Simulation summary

Formula	Symmetry	System	Theory	Remark	Result	measured
C23H11F5Te2S2	P-1	-	DFT (LDA)	-	computed E_gap 1.4 eV	-
Ba3Cr2O8 (barium chromate(V))	R-3m, #166	(10-10) in-plane biaxial strain of +1.5%	DFT (r2SCAN)	-	out-of-plane strain ε⊥ for the (10-10) orientation -1.484 %	-
La2Au3Al4Ge	P-4m2, #115	uniaxially strained by -3% along [100]	vdW-DF-cx	-	computed E_gap 0.0 eV	-
tetragonal silver indium sulfide	-	uniaxially strained by -1.5% along [110]	DFT (r2SCAN)	-	directional harmonic mean hole mass ⟨1/mh*⟩⁻¹ 0.359 mₑ; E_strained − E_unstrained 0.809 meV/atom; uniaxial stress (+ tensile, − compressive) -0.653 GPa	-
NbGeO4	Cmmm	-1% biaxial strain in the (001) plane	BEEF-vdW	-	cell volume per atom 11 Å³ per atom	-
CaBe2Ge2-type YIr2Si2	-	-	PET-OMat-S (machine-learned potential)	-	cell volume per atom 17 Å³ per atom	volume 16.12 Å³/atom (293 K, diffraction)
PbH3BrClF	Pnma	on the lattice of SnH3BrClF	r2SCAN+D3(BJ)	-	average nearest-neighbor distance ⟨dNN⟩ 1.929 Å; ⟨d⟩ from the Pb site to its 3 NNs 1.737 Å	-
ZrMo3S2Te6	P3m1, #156	-	DFT (LDA)	-	density of states within about 0.4 eV of the Fermi energy 0.393 states/eV per atom	-
NiGaO3	P6_3/mmc, #194	-	MACE-MPA-0 (machine-learned potential)	without LO-TO splitting	highest optical phonon frequency at Γ 609 cm⁻¹	-
LiH3O2	C2/m, #12	(001) in-plane biaxial strain of -1.5%	DFT (LDA)	-	E_strained − E_unstrained 0.638 meV/atom; ⟨σ∥⟩ (tension positive) -0.973 GPa	-
orthorhombic distrontium silicide	Pnma, #62	-	DFT-PBEsol	doubtful: the gap is so narrow that the bands may be inverted	electron effective mass m* 0.14 mₑ	-
TaSiC2	P3m1, #156	(0001) in-plane biaxial strain of +0.8%	DFT (r2SCAN)	-	cell volume per atom 12 Å³ per atom	-
Y2BiC2	I4/mmm, #139	-	rMS-RPBEl	-	cell volume per atom 21 Å³ per atom	-
Te	Pm-3m	-	HSE03	-	bulk modulus B 58 GPa	Te (P3121): bulk modulus 23 GPa (measurement temperature between 1 and 300 K)
B2 CoGa	Pm-3m	at 15 GPa	r2SCAN+SOC	-	density of states within about 0.2 eV of the Fermi energy 0.549 states/eV per atom; average band velocity magnitude at EF 2.868 10⁵ m/s	-
ScMnFe2C	P4/mmm, #123	-	PET-OMat-S (machine-learned potential)	-	bulk modulus B 173 GPa	-
HgSnGePAs	Pm	-	hybrid DFT (HSE06)	doubtful	computed E_gap 0.3 eV	-
Mg2ZrCu	P4/mmm, #123	-	SevenNet-l3i5 (machine-learned potential)	-	bulk modulus B 67 GPa	-
Sr4TiCoO8	Cmmm, #65	at 4 gigapascals	hybrid DFT (HSE06)	-	computed E_gap 2.3 eV	-
ordered Ti0.125Zr0.875	Immm, #71	-	DFT-PBEsol	-	heat of formation 0.1 eV/atom	-
CaTiP2O8	C2/m, #12	-	hybrid DFT (HSE06)	-	computed Eg^dir 4.151 eV	-
Sr4CuAuSb2	P4/mmm, #123	-	DFT-PBEsol	without LO-TO splitting	highest optical phonon frequency at Γ 147 cm⁻¹	-
Sb2TeSeS	C2/m, #12	-	r2SCAN+D3(BJ)	doubtful: it includes the strain energy of another functional's geometry	heat of formation -0.2 eV/atom	-
Hf3SnO8	P-4m2, #115	-	DFT (r2SCAN)	-	crystal density 9.757 g/cm3; average nearest-neighbor distance ⟨dNN⟩ 2.040 Å; a-axis lattice constant 3.561 Å; unit-cell edge length c 10.50 Å; ⟨d⟩ from the Sn site to its 8 NNs 2.241 Å	-
MgGeF6 (magnesium hexafluorogermanate)	P-31c, #163	-	SevenNet-0 (machine-learned potential)	-	lowest zone-center optical phonon frequency (negative if imaginary) 99.09 cm⁻¹	-
CdSnO3	R-3	on the lattice of MgSnO3	DFT-PBEsol	-	elastic constant C33 203.3 GPa; elastic constant C44 40.44 GPa; VRH Poisson's ratio 0.403; longitudinal sound speed in the polycrystalline material 5.998 km s⁻¹; vt (polycrystal) 2.418 km s⁻¹; elastic Debye temperature θD 362.9 K	unstrained CdSnO3 (perovskite structure, Pnma): longitudinal speed of sound 6.33 km/s (polycrystal), transverse speed of sound 3.38 km/s (polycrystal)
Sr2NiO2Cl2	I4/mmm	spins alternating (101) planes	DFT (r2SCAN)	-	density of states within about 0.4 eV of the Fermi energy 0.189 states/eV per atom; maximum local spin moment 0.654 μB	-
LaY3Ge2Mo2O16	C2, #5	(010) in-plane biaxial strain of +3%, no out-of-plane cell relaxation	SCAN	-	computed E_gap 2.5 eV	-
LuScTl2Se4	P2/m	-	WC	-	directional harmonic mean hole mass ⟨1/mh*⟩⁻¹ 0.223 mₑ	-
Sr3Ta2TiO9	P-3m1	-1.6% uniaxial strain along [11-20]	hybrid DFT (HSE06)	-	cell volume per atom 13 Å³ per atom	-
Ti3TaC2N2	R-3m, #166	(10-10) in-plane biaxial strain of +1.5%	DFT-PBEsol	-	a-axis lattice constant 3.032 Å; unit-cell edge length c 30.13 Å; crystal density 7.728 g/cm3; average nearest-neighbor distance ⟨dNN⟩ 2.137 Å; shortest bond length from Ta to its first coordination sphere 2.194 Å; maximum distance from Ta to its first-shell neighbors 2.208 Å	-
BaOsGeO6	P312, #149	-	DFT (r2SCAN)	-	computed E_gap 0.2 eV	-